DFT results

r2SCANh gives β-BeO (-2% uniaxial strain along [100]) a computed smallest direct gap of 9.146 eV. When unstrained BeO (wurtzite, P63mc) is measured, the band gap is 10.6 eV.